Calculated properties

orthorhombic RbCuS (Pnma, no. 62) by DFT (PBE) => density 2.93 g/cm^3, formation energy with respect to competing phases 8 meV/atom, cohesion energy 3.21 eV per atom
rutile chromium(IV) oxide (P4_2/mnm, no. 136) by r2SCAN meta-GGA => compression modulus 255 GPa; vs expt.: bulk modulus 235 GPa (powder, high-pressure X-ray diffraction)
orthorhombic Sc6RuRhAl (Immm, no. 71) by r2SCAN meta-GGA => atomic volume 21 Å^3/atom
triclinic NaMoSe2 (P-1, no. 2) by r2SCAN meta-GGA => atomic volume 20 Å^3/atom